Calculated properties

DFT-r2SCAN predicts that hcp Zn has a bulk resistivity at room temperature of 5.3 μΩ cm. Experimentally, it has a resistivity of 6.1 μΩ cm (293 K, commercial zinc, about 0.1% Pb). DFT-PBEsol predicts that NiAs-type IrSn (remark: doubtful) has a bulk resistivity at room temperature of 9.7 μΩ cm. DFT-PBEsol gives fluorite-type NiSi2 ([001], [110] shear strain component = +1.5%) a bulk resistivity at room temperature of 11.2 μΩ cm. In the lab, unstrained NiSi2 (Fm-3m) shows a resistivity of 50 μΩ cm (295 K). DFT-PBEsol gives rock-salt TiN (at 6 GPa) a bulk resistivity at room temperature of 12.9 μΩ cm. In the lab, TiN (Fm-3m) at ambient pressure shows a resistivity of 25 μΩ cm (bulk). DFT-PBEsol predicts that fcc Al (+1.6% biaxial strain parallel to (111), zero out-of-plane strain) has a bulk resistivity at room temperature of 2.6 μΩ cm. In the lab, unstrained Al (Fm-3m) shows a resistivity of 2.7 μΩ cm. DFT-r2SCAN predicts that HfN in Fm-3m, no. 225 (at the lattice parameters of HfC) has a bulk resistivity at room temperature of 25.7 μΩ cm. Measurements on unstrained HfN (cubic, Fm-3m) find a resistivity of 33 μΩ cm (298 K). DFT-r2SCAN gives L11 PtCu in R-3m, no. 166 (uniaxially strained by +4.5% along [0001]) a bulk resistivity at room temperature of 3.7 μΩ cm. DFT-PBEsol predicts that Li3In2 in R-3m, no. 166 has a bulk resistivity at room temperature of 11.4 μΩ cm. DFT-r2SCAN gives AuGa2 in Fm-3m (on the lattice of PtGa2) a bulk resistivity at room temperature of 11.5 μΩ cm. As measured, unstrained AuGa2 (Fm-3m) has a resistivity of 12.9 μΩ cm (293 K, quoted from Jan and Pearson). DFT-r2SCAN gives ZrVSi2 in P4/mmm a bulk resistivity at room temperature of 98.2 μΩ cm. DFT-PBEsol gives ordered Hf0.5Ti0.5Si2 in F222, no. 22 a bulk resistivity at room temperature of 11.8 μΩ cm. DFT-PBEsol gives B32 LiAl (at 15 GPa) a bulk resistivity at room temperature of 28.8 μΩ cm. When LiAl (Fd-3m) at ambient pressure is measured, the resistivity is 27 μΩ cm (295 K). DFT-PBEsol gives hcp Li in P63/mmc a bulk resistivity at room temperature of 10.0 μΩ cm. Measurements on Li (Im-3m) find a resistivity of 8.55 μΩ cm (273 K, conductivity). DFT-PBEsol predicts that L10 PtZn in P4/mmm, no. 123 has a bulk resistivity at room temperature of 3.1 μΩ cm. DFT-PBEsol predicts that In in I4/mmm, no. 139 (at 2 GPa) has a bulk resistivity at room temperature of 6.2 μΩ cm. Experiment gives In (I4/mmm) at ambient pressure a resistivity of 8.75 μΩ cm (293 K). DFT-PBEsol gives Nb3WAl2C2 in P3m1 a bulk resistivity at room temperature of 17.9 μΩ cm.